We ran r²SCAN on PtIn7GeO8 (F-43m) and found that its net magnetization is 0.00 Bohr magnetons per atom. When Mg2FeNb2O8 (C2/c) is calculated with r2SCAN+U, the net magnetization is 0.31 Bohr magnetons per atom. We ran r²SCAN on Hf3Mn2In (P4/mmm) and found that its net magnetization is 0.00 Bohr magnetons per atom. When LaY4 (Cmmm) is calculated with r²SCAN, the net magnetization is 0.00 Bohr magnetons per atom. When BaFe2F7 (P2_1/c) is calculated with r2SCAN+U, the net magnetization is 0.10 Bohr magnetons per atom. When LaUCd2Sb2O2 (P4mm) is calculated with r²SCAN, the net magnetization is 0.38 Bohr magnetons per atom. We ran r2SCAN+U on La2BiNiO6 (P2_1/c) and found that its net magnetization is 0.10 Bohr magnetons per atom. When Ag5CuF8 (I-4) is calculated with r²SCAN, the net magnetization is 0.14 Bohr magnetons per atom. When Eu3Ni13B2 (P6/mmm) is calculated with r²SCAN, the net magnetization is 0.94 Bohr magnetons per atom. When Li2MnH5 (Pmn2_1) is calculated with r²SCAN, the net magnetization is 0.00 Bohr magnetons per atom. When V2Pt3 (I4/mmm) is calculated with r²SCAN, the net magnetization is 0.00 Bohr magnetons per atom. We ran r2SCAN+rVV10 on Cs3NpCl6 (C2/m) and found that its net magnetization is 0.40 Bohr magnetons per atom. When CoRh2Ga4 (R-3m) is calculated with r²SCAN, the net magnetization is 0.00 Bohr magnetons per atom. We ran r²SCAN on Ti4Ta2In (C2/m) and found that its net magnetization is 0.69 Bohr magnetons per atom. We ran r2SCAN+U on BaCuSi4O10 (P4/ncc) and found that its net magnetization is 0.06 Bohr magnetons per atom. When CuCr2O5 (C2/c) is calculated with r2SCAN+U, the net magnetization is 0.38 Bohr magnetons per atom. When KBe2CrF8 (R-3) is calculated with r2SCAN+U, the net magnetization is 0.25 Bohr magnetons per atom. When Tutton salt Rb2Cu(SO4)2·6H2O is calculated with r²SCAN, the net magnetization is 0.03 Bohr magnetons per atom. We ran r2SCAN+U on MnFeO3 (Ibca) and found that its net magnetization is 0.00 Bohr magnetons per atom. We ran r2SCAN+U+rVV10 on CsMn2PuBr8 (R-3) and found that its net magnetization is 0.00 Bohr magnetons per atom. We ran r²SCAN on Sc2Mg5Zr (Amm2) and found that its net magnetization is 0.00 Bohr magnetons per atom. Experimentally, Co2FeSi (full Heusler L21, Fm-3m) has a saturation moment per atom of 1.488 μB. When Co2FeSi (P4/mmm) is calculated with r²SCAN, the net magnetization is 1.46 Bohr magnetons per atom. We ran r²SCAN on Sc4Mg (I4/mmm) and found that its net magnetization is 0.54 Bohr magnetons per atom. When Li3Ce3InS8 (R-3m) is calculated with r²SCAN, the net magnetization is 0.00 Bohr magnetons per atom. When NiNpSn2O8 (Cmmm) is calculated with r2SCAN+U, the net magnetization is 0.00 Bohr magnetons per atom. When Tl2CrU2S6 (C2/m) is calculated with r2SCAN+rVV10, the net magnetization is 0.73 Bohr magnetons per atom. We ran r2SCAN+U on Tl2AcPu3O12 (C2/m) and found that its net magnetization is 0.06 Bohr magnetons per atom. We ran r²SCAN on V3PtB4 (Pmmm) and found that its net magnetization is 0.17 Bohr magnetons per atom. When Fe4Ru8GaSi3 (R-3m) is calculated with r²SCAN, the net magnetization is 0.97 Bohr magnetons per atom. When NpMoO4(OH)2 (P-1) is calculated with r²SCAN, the net magnetization is 0.30 Bohr magnetons per atom. When Co3NiGa4 (P4/mmm) is calculated with r²SCAN, the net magnetization is 0.00 Bohr magnetons per atom. When PbZnCoF6 (P-31c) is calculated with r2SCAN+U, the net magnetization is 0.33 Bohr magnetons per atom.